DFT results

PBE run on Co [Fm-3m] finished: elastic constant C12 = 170.4 GPa, elastic constant C44 = 143.0 GPa, highest spin moment of any atom = 1.652 Bohr magnetons; vs observed: C12 160 GPa (298 K), C44 92 GPa (298 K); Co (cubic close-packed (fcc), nanocrystalline, Fm-3m): ordered moment 1.8 μB (film, 21.6 nm, for Co, 300 K, SQUID magnetometry)
PBEsol run on L12 PdNi3 [Pm-3m] finished: elastic constant C12 = 175.3 GPa, elastic constant C44 = 128.6 GPa, highest spin moment of any atom = 0.711 Bohr magnetons, Poisson's ratio from the Hill-averaged bulk and shear moduli = 0.307, longitudinal sound velocity vl (polycrystalline) = 5.817 km/s, isotropic aggregate VS = 3.068 km/s
PBEsol run on Ni [Fm-3m] finished: elastic constant C12 = 182.7 GPa, elastic constant C44 = 146.0 GPa, highest spin moment of any atom = 0.591 Bohr magnetons; vs observed: C12 150 GPa (fcc, single crystal, 300 K), C44 123.5 GPa (fcc, single crystal, 300 K, adiabatic), ordered moment 0.62 μB (for Ni, neutron scattering)
PBEsol run on L12 PtNi3 finished: elastic constant C12 = 194.1 GPa, elastic constant C44 = 141.5 GPa, highest spin moment of any atom = 0.681 Bohr magnetons, Poisson's ratio from the Hill-averaged bulk and shear moduli = 0.311, longitudinal sound velocity vl (polycrystalline) = 5.304 km/s, isotropic aggregate VS = 2.778 km/s
PBE run on Fe3Sn [Pm-3m] finished: elastic constant C12 = 103.0 GPa, elastic constant C44 = 89.61 GPa, highest spin moment of any atom = 2.388 Bohr magnetons, Poisson's ratio from the Hill-averaged bulk and shear moduli = 0.294, longitudinal sound velocity vl (polycrystalline) = 4.867 km/s, isotropic aggregate VS = 2.627 km/s; vs observed: Fe3Sn (P63/mmc): ordered moment 2.2 μB (for Fe, saturation magnetisation)
r2SCAN run on B2 FeRh [Pm-3m] finished: elastic constant C12 = 175.7 GPa, elastic constant C44 = 107.4 GPa, highest spin moment of any atom = 3.382 Bohr magnetons, Poisson's ratio from the Hill-averaged bulk and shear moduli = 0.324, longitudinal sound velocity vl (polycrystalline) = 5.827 km/s, isotropic aggregate VS = 2.973 km/s; vs observed: ordered moment 3.17 μB (CsCl type, for Fe, ferromagnetic state above 320 K, near-equiatomic)
PBE run on bcc Fe [Im-3m] finished: elastic constant C12 = 145.7 GPa, elastic constant C44 = 99.84 GPa, highest spin moment of any atom = 2.167 Bohr magnetons, Poisson's ratio from the Hill-averaged bulk and shear moduli = 0.306, longitudinal sound velocity vl (polycrystalline) = 6.083 km/s, isotropic aggregate VS = 3.218 km/s; vs observed: C12 135 GPa (single crystal, 293 K), C44 116 GPa (α (ferrite), single crystal), ordered moment 2.2 μB (bcc, for Fe, 0 K, neutron diffraction), Poisson's ratio 0.293 (293 K), longitudinal speed of sound 5900 m/s (298 K), transverse speed of sound 3224 m/s (293 K)
PBEsol run on awaruite (Ni3Fe) finished: elastic constant C12 = 180.3 GPa, elastic constant C44 = 150.8 GPa, highest spin moment of any atom = 2.866 Bohr magnetons; vs observed: C12 148 GPa (298 K), C44 123 GPa (rectangular parallelepiped resonance), ordered moment 3.1 μB (single crystal, for Fe, 300 K, atomically ordered, neutron scattering)
PBEsol run on Pd3Fe [Pm-3m], using the Ni3Fe cell parameters finished: elastic constant C12 = 609.2 GPa, elastic constant C44 = 308.0 GPa, highest spin moment of any atom = 2.760 Bohr magnetons, Poisson's ratio from the Hill-averaged bulk and shear moduli = 0.364, longitudinal sound velocity vl (polycrystalline) = 8.052 km/s, isotropic aggregate VS = 3.718 km/s; vs observed: unstrained Pd3Fe (ordered, Pm-3m): ordered moment 3.1 μB (for Fe)
PBEsol run on FeS [Fm-3m] (remark: not the ground state; doubtful) finished: elastic constant C12 = 12.71 GPa, Poisson's ratio from the Hill-averaged bulk and shear moduli = 0.323
r2SCAN run on B2 NiMn finished: elastic constant C12 = 118.0 GPa, elastic constant C13 = 144.5 GPa, elastic constant C33 = 173.5 GPa, elastic constant C44 = 123.4 GPa, highest spin moment of any atom = 3.834 Bohr magnetons, Poisson's ratio from the Hill-averaged bulk and shear moduli = 0.326
vdW-DF-cx run on MnCo [Pm-3m] finished: elastic constant C12 = 164.1 GPa, elastic constant C44 = 140.9 GPa, highest spin moment of any atom = 2.685 Bohr magnetons, Poisson's ratio from the Hill-averaged bulk and shear moduli = 0.282, longitudinal sound velocity vl (polycrystalline) = 6.542 km/s, isotropic aggregate VS = 3.607 km/s
PBE run on Heusler Ni2FeSi finished: elastic constant C12 = 190.1 GPa, elastic constant C44 = 90.99 GPa, highest spin moment of any atom = 2.708 Bohr magnetons, Poisson's ratio from the Hill-averaged bulk and shear moduli = 0.430
PBEsol run on CrNbC2 [P4/mmm] finished: elastic constant C12 = 194.0 GPa, elastic constant C13 = 113.3 GPa, elastic constant C33 = 605.1 GPa, elastic constant C44 = 145.8 GPa, highest spin moment of any atom = 1.766 Bohr magnetons
r2SCAN run on ZrCo2Sn [Fm-3m], using the TiCo2Sn cell parameters finished: elastic constant C12 = 187.8 GPa, elastic constant C44 = 138.4 GPa, highest spin moment of any atom = 1.164 Bohr magnetons, Poisson's ratio from the Hill-averaged bulk and shear moduli = 0.296, longitudinal sound velocity vl (polycrystalline) = 6.438 km/s, isotropic aggregate VS = 3.464 km/s
PBEsol run on B2 HfRu [Pm-3m] (remark: doubtful) finished: elastic constant C12 = 121.7 GPa, Poisson's ratio from the Hill-averaged bulk and shear moduli = 0.291, longitudinal sound velocity vl (polycrystalline) = 5.024 km/s, isotropic aggregate VS = 2.726 km/s, Debye temperature from elastic constants = 356.2 K
r2SCAN run on L10 CoNi [P4/mmm] finished: elastic constant C12 = 63.94 GPa, elastic constant C13 = 156.7 GPa, elastic constant C33 = 346.7 GPa, elastic constant C44 = 145.8 GPa, highest spin moment of any atom = 1.937 Bohr magnetons, Poisson's ratio from the Hill-averaged bulk and shear moduli = 0.319; vs observed: CoNi (alloy, Fm-3m): ordered moment 1.8 μB (for Co, neutron diffuse scattering)
PBE run on VNiSi [F-43m] finished: elastic constant C12 = 129.9 GPa, elastic constant C44 = 86.01 GPa, highest spin moment of any atom = 0.807 Bohr magnetons, Poisson's ratio from the Hill-averaged bulk and shear moduli = 0.311, longitudinal sound velocity vl (polycrystalline) = 6.895 km/s, isotropic aggregate VS = 3.613 km/s
PBEsol run on rock-salt CoH finished: elastic constant C12 = 152.8 GPa, elastic constant C44 = 131.6 GPa, highest spin moment of any atom = 1.189 Bohr magnetons, Poisson's ratio from the Hill-averaged bulk and shear moduli = 0.269, longitudinal sound velocity vl (polycrystalline) = 7.081 km/s, isotropic aggregate VS = 3.981 km/s; vs observed: ordered moment 1.3 μB (powder, for Co)
LDA run on MnTe [Fm-3m] (remark: not the ground state) finished: elastic constant C12 = 15.95 GPa, elastic constant C44 = 27.11 GPa, highest spin moment of any atom = 4.395 Bohr magnetons, Poisson's ratio from the Hill-averaged bulk and shear moduli = 0.227, longitudinal sound velocity vl (polycrystalline) = 3.921 km/s, isotropic aggregate VS = 2.330 km/s; vs observed: MnTe (NiAs type, P63/mmc): ordered moment 5 μB (for Mn); MnTe (hexagonal, P63/mmc): longitudinal speed of sound 3.42 km/s (82 K, in 40 kOe magnetic field), transverse speed of sound 1.83 km/s (81 K, in 40 kOe magnetic field)
PBE run on Heusler TiCo2Mn finished: elastic constant C12 = 137.6 GPa, elastic constant C44 = 107.1 GPa, highest spin moment of any atom = 3.039 Bohr magnetons, Poisson's ratio from the Hill-averaged bulk and shear moduli = 0.298, longitudinal sound velocity vl (polycrystalline) = 6.163 km/s, isotropic aggregate VS = 3.303 km/s
PBEsol run on TmFe2In [Fm-3m] finished: elastic constant C12 = 73.05 GPa, elastic constant C44 = 46.68 GPa, highest spin moment of any atom = 2.216 Bohr magnetons, Poisson's ratio from the Hill-averaged bulk and shear moduli = 0.321, longitudinal sound velocity vl (polycrystalline) = 3.702 km/s, isotropic aggregate VS = 1.899 km/s
PBEsol run on LiVO2 [P4/mmm] (remark: not the ground state) finished: elastic constant C12 = 216.4 GPa, elastic constant C13 = 82.15 GPa, elastic constant C33 = 606.3 GPa, elastic constant C44 = 139.3 GPa, highest spin moment of any atom = 1.083 Bohr magnetons, Poisson's ratio from the Hill-averaged bulk and shear moduli = 0.328
PBEsol run on MnCo3 [Pm-3m] finished: elastic constant C12 = 114.7 GPa, elastic constant C44 = 221.0 GPa, highest spin moment of any atom = 2.148 Bohr magnetons, Poisson's ratio from the Hill-averaged bulk and shear moduli = 0.157, longitudinal sound velocity vl (polycrystalline) = 6.535 km/s, isotropic aggregate VS = 4.167 km/s; vs observed: Co0.75Mn0.25 (alloy, Fm-3m): ordered moment 0.6 μB (for Co, average moment)